First-principles data

r²SCAN+rVV10 run on monoclinic SrYbSi2P4 (space group C2, No. 5) finished: computed smallest direct band-gap energy E_g,dir = 0.53 eV
HSE06 run on defect chalcopyrite magnesium gallium selenide finished: computed band gap = 2.91 eV [measured: band gap = 2.96 eV (defect chalcopyrite-like, tetragonal, powder, 300 K, UV-Vis-NIR diffuse reflectance)]
r²SCAN+D4 run on monoclinic IrSeBr (space group C2/m, No. 12) finished: magnetic moment = 0.00 μ_B/atom
r2SCAN run on tetragonal CaMg2Si2 (space group P4/mmm, No. 123), no spin finished: ρ = 2.26 g/cm3, cohesive energy of the solid = 3.29 eV per atom, total density of states (TDOS) at E_F = 0.28 per eV per atom
r2SCAN run on orthorhombic MoReB (space group Fmmm, No. 69), (131)-oriented surface finished: surface energy per unit area = 3.00 J m-2
HSE06 run on trigonal SrMg2As2 (space group P-3m1, No. 164) finished: computed smallest direct band-gap energy E_g,dir = 2.38 eV
r²SCAN+U run on triclinic Co19O20 (space group P-1, No. 2) finished: heat of formation = -1.19 eV per atom
r²SCAN+rVV10 run on hexagonal cadmium telluride finished: magnetic moment = 0.00 μ_B/atom
r2SCAN run on tetragonal CsSiBS4 (space group I-4, No. 82) finished: heat of formation = -0.96 eV per atom
r2SCAN run on BAsO3 (space group P213) finished: magnetic moment = 0.00 μ_B/atom
r2SCAN run on MgMn6Si6 (space group P6/mmm) finished: volume per atom = 13.1 Å³/atom
r2SCAN run on AgCoF5 (space group C2/c) finished: ρ = 4.53 g/cm3, signed distance to the hull of all other phases (positive above) = 0 meV/atom, cohesive energy of the solid = 3.52 eV per atom
HSE06+D3 run on triclinic Mg(PO2F2)2·2H2O (space group P-1, No. 2) finished: magnetic moment = 0.00 μ_B/atom
HSEsol run on BaMg4PbSb2 (space group P4/mmm) finished: volume per atom = 28.7 Å³/atom
r2SCAN run on rhombohedral ScInO3 (space group R-3, No. 148) finished: magnetic moment = 0.00 μ_B/atom
r²SCAN+U run on orthorhombic potassium nickel phosphate (space group Pna2_1, No. 33) finished: maximum local magnetic moment = 1.69 μB, J_s = 0.00 T, energy advantage of parallel spin alignment over the best alternative arrangement = -6 meV per magnetic atom